First-principles data

DFT-PBEsol gives Mg2ZrTaN4 (Imma) (Imma order with 62% unlike pairs) an E$_{form}$ of -1.33 eV atom⁻¹. r²SCAN+SOC gives TiNb$_{2}$Si$_{3}$Ge$_{3}$ (C2) an E$_{form}$ of -0.43 eV atom⁻¹. PET-MAD-S 1.6 (machine-learned potential) predicts that AgHg$_{2}$InSe$_{4}$ (P1) has an E$_{form}$ of -0.38 eV atom⁻¹. DFT-PBEsol gives Ba7Bi3O2 (I4/mmm) an E$_{form}$ of -1.54 eV atom⁻¹. MACE-MPA-0 (machine-learned potential) predicts that TaSiC2 (Pmm2) has an E$_{form}$ of 0.43 eV atom⁻¹. DFT (LDA) gives Pb$_{2}$FeTaO$_{6}$ (P4/mmm) (remark: not the ground state; doubtful) an E$_{form}$ of -2.24 eV atom⁻¹. DFT-r2SCAN predicts that Nb4InAlC2 (P-6m2) has an E$_{form}$ of -0.59 eV atom⁻¹. AM05 predicts that Ag₂S₄SbSn (P2/m, No. 10) (remark: doubtful: it includes the strain energy of another functional's geometry) has an E$_{form}$ of -0.21 eV atom⁻¹. DFT-HSE06 predicts that KGaTe$_{2}$ (Cccm) has an E$_{form}$ of -0.76 eV atom⁻¹. DFT-r2SCAN gives Ge4S2SeTe (R3m) (R3m order with 10% unlike pairs) an E$_{form}$ of -0.11 eV atom⁻¹. OFR2 predicts that Ag2In5 (C2/m) (remark: doubtful: it includes the strain energy of another functional's geometry) has an E$_{form}$ of 0.02 eV atom⁻¹. MS0 gives Cd$_{3}$AlGa$_{2}$Bi$_{3}$Te$_{3}$ (Cc) (remark: doubtful: it includes the strain energy of another functional's geometry) an E$_{form}$ of -0.20 eV atom⁻¹. DFT-PBEsol predicts that Ga$_{2}$Al$_{4}$AsSb$_{5}$ (P3m1) has an E$_{form}$ of -0.14 eV atom⁻¹. optB88-vdW predicts that IrGa (Pnma) has an E$_{form}$ of -0.28 eV atom⁻¹. Measurements on IrGa (Pm-3m) find a formation enthalpy of -86.6 kJ/mol (give or take 0.019, by direct synthesis calorimetry). MACE-MPA-0 (machine-learned potential) predicts that Ag$_{3}$PO$_{4}$ (P$\bar{4}$3m) has an E$_{form}$ of -1.18 eV atom⁻¹. Experimentally, Ag3PO4 (P-43n) has a formation enthalpy of -1005 kJ/mol (298 K). DFT-PBEsol predicts that SrMn$_{2}$Te$_{3}$ (P$\bar{3}$m1) (remark: not the ground state) has an E$_{form}$ of -0.46 eV atom⁻¹. SCAN predicts that TiNbN$_{2}$ (R$\bar{3}$m) (remark: doubtful: it includes the strain energy of another functional's geometry) has an E$_{form}$ of -1.50 eV atom⁻¹. DFT-PBEsol predicts that TaMnAu$_{6}$ (C2/m) has an E$_{form}$ of -0.03 eV atom⁻¹. DFT-HSE06 gives NbCu3 (Fm-3m) (remark: doubtful: it includes the strain energy of another functional's geometry) an E$_{form}$ of 0.15 eV atom⁻¹. DFT-r2SCAN predicts that KNaPo (P4/nmm) has an E$_{form}$ of -1.07 eV atom⁻¹. PET-OMat-S (machine-learned potential) gives Au$_{6}$CdPb (Pmm2) (remark: doubtful: it relaxed to a cell whose proportions differ from the given one's by over 8%) an E$_{form}$ of -0.06 eV atom⁻¹. DFT-PBEsol gives Mn$_{5}$Ru (Amm2) an E$_{form}$ of -0.01 eV atom⁻¹. AM05 predicts that Ca2AuO2I (R-3m) (remark: doubtful: it includes the strain energy of another functional's geometry) has an E$_{form}$ of -1.88 eV atom⁻¹. DFT (LDA) predicts that Ti$_{4}$CoPd (P4/mmm) (remark: doubtful: it includes the strain energy of another functional's geometry) has an E$_{form}$ of -0.37 eV atom⁻¹.